Calculated properties

| crystal | space group | functional | remark | K/G | longitudinal acoustic velocity [km s⁻¹] | transverse wave speed cT [km s⁻¹] | average speed of sound [km s⁻¹] | Debye temperature (ΘD) [K] | minimum lattice contribution to the thermal conductivity [W m⁻¹ K⁻¹] | experimental value |
|---|---|---|---|---|---|---|---|---|---|---|
| MgNiIrGa | No. 216 | DFT-r2SCAN | metallic, and in good metals electrons carry most of the heat | 3.10 | 4.75 | 2.26 | 2.54 | 318 | 0.91 | - |
| Ti₅ZnSb₃ | No. 193 | DFT-r2SCAN | metallic, and in good metals electrons carry most of the heat | 1.58 | 5.75 | 3.37 | 3.73 | 427 | 1.0 | - |
| iron monostannide | No. 12 | DFT-r2SCAN | metallic, and in good metals electrons carry most of the heat | 1.76 | 4.32 | 2.46 | 2.73 | 311 | 0.75 | FeSn (P6/mmm): Debye temperature 311 K (calorimetric, low-temperature heat capacity) |
| ZrTa₂Mn₃ | No. 123 | DFT-r2SCAN | metallic, and in good metals electrons carry most of the heat | 2.18 | 5.38 | 2.87 | 3.20 | 389 | 1.0 | - |
| La₅GaSe₄ | No. 87 | r2SCAN+rVV10 | metallic, and in good metals electrons carry most of the heat | 1.84 | 4.35 | 2.44 | 2.72 | 264 | 0.55 | - |
| Hf₃Pt₁₂Zn | No. 123 | DFT-r2SCAN | metallic, and in good metals electrons carry most of the heat | 2.41 | 4.43 | 2.29 | 2.56 | 304 | 0.80 | - |
| Hf4Rh3Zn | I4/mmm | DFT-r2SCAN | metallic, and in good metals electrons carry most of the heat | 3.36 | 4.03 | 1.86 | 2.10 | 240 | 0.64 | - |
| Sr₂PdHfO₆ | No. 225 | DFT-r2SCAN | - | 1.74 | 6.60 | 3.76 | 4.18 | 531 | 1.4 | - |